crystal	space group	system	measured	method	remark	result
rhombohedral ZnCd2BeTe4	R3m	-	-	DFT-PBEsol	-	hole effective mass (harmonic mean over directions) 0.220 m₀; GH 18.78 GPa; Young's modulus E in the Hill approximation 49.60 GPa; C11 70.68 GPa; C12 30.96 GPa
tetragonal Co2LuBGe	I4mm	-	-	MACE-MPA-0 (machine-learned potential)	without LO-TO splitting	highest-frequency Γ mode without LO–TO splitting 424 cm^-1
monoclinic AgNi4Sb	C2/m	-	-	MACE-MPA-0 (machine-learned potential)	-	K0 145 GPa
monoclinic NbTaCd4N6	C2	-	-	DFT (r2SCAN)	-	lowest zone-center optical phonon frequency (negative if imaginary) 45.50 cm^-1
orthorhombic AlZn2AgLa	Imm2	-	-	DFT (LDA)	-	heat of formation -0.33 eV/atom
SnTiSi2O7	C2	-	-	MS-PBEl	-	cell volume per atom 12.1 Å³/atom
monoclinic ZnLi2BrCl3	Cm	-	-	DD-r²SCANH+SOC	-	theoretical band-gap energy 7.49 eV
SrZnPdGe2	I-4m2	-	-	hybrid DFT (HSE06)	-	cell volume per atom 19.9 Å³/atom
triclinic SiGe3S6Se2	P1	-	-	PET-MAD-S 1.6+D3(BJ) (machine-learned potential)	doubtful: it relaxed to a cell whose proportions differ from the given one's by over 8%	K0 14 GPa
Ta4NbMo2	Cmmm	-	-	RPA@r²SCAN	-	heat of formation 0.05 eV/atom
monoclinic Ga2InBAs3P	Cm	-	-	HSEsol+SOC	-	hole effective mass (harmonic mean over directions) 0.158 m₀; ΔE_mix vs. Cm InGa2BAs4 and Cm InGa2BP4 9.741 meV per atom
hexagonal In3LiSc3Si2	P-62m	on the lattice of Sc3CuIn3Si2	-	DFT (r2SCAN)	-	electrical resistivity at 300 K 36.1 uOhm cm
tetragonal Zn2TaSi	P4/mmm	-	-	AM05	-	DOS near EF (about ±0.2 eV) 0.462 states/eV per atom; average band velocity magnitude at EF 5.824 10⁵ m/s
anti-NiAs-type NbN	-	-	volume = 10.55 Å³/atom (diffraction)	DFT (r2SCAN)	-	cell volume per atom 10.7 Å³/atom
Zr4GaSiC2	P-6m2	-	-	HSE03	without LO-TO splitting	highest-frequency Γ mode without LO–TO splitting 575 cm^-1
cubic Al6CuTi	Fm-3m	-	-	EAM (force field)	-	lowest zone-center optical phonon frequency (negative if imaginary) 87.36 cm^-1
cubic BiNiIn	F-43m	-	-	DFT-PBEsol	-	DOS near EF (about ±0.2 eV) 0.419 states/eV per atom; average band velocity magnitude at EF 7.681 10⁵ m/s; GH 28.97 GPa; Young's modulus E in the Hill approximation 78.01 GPa; C11 142.4 GPa; C12 55.64 GPa
monoclinic AlGaIn2As3P	Cm	+1% biaxial strain in the (001) plane	-	DFT-PBEsol	-	lowest zone-center optical phonon frequency (negative if imaginary) 50.25 cm^-1
monoclinic AuAgSr2O4	C2/m	-	-	MACE-MPA-0 (machine-learned potential)	-	K0 75 GPa
YCuInAl4	P4/mmm	-	-	AM05	doubtful: it includes the strain energy of another functional's geometry	heat of formation -0.23 eV/atom
cubic Ti3Si	Pm-3m	-	-	rSCAN	doubtful: it includes the strain energy of another functional's geometry	heat of formation -0.45 eV/atom
tetragonal GaRh2Co4Mo	P4/mmm	-	-	DFT-PBEsol	-	K0 259 GPa
monoclinic Pd3CaSr2Si6	C2/m	-	-	vdW-DF3-opt2	doubtful: it relaxed to a cell whose proportions differ from the given one's by over 8%	cell volume per atom 20.1 Å³/atom
trigonal GaIn5As2Sb4	P3m1	-	-	DFT-PBEsol	-	lowest zone-center optical phonon frequency (negative if imaginary) 23.15 cm^-1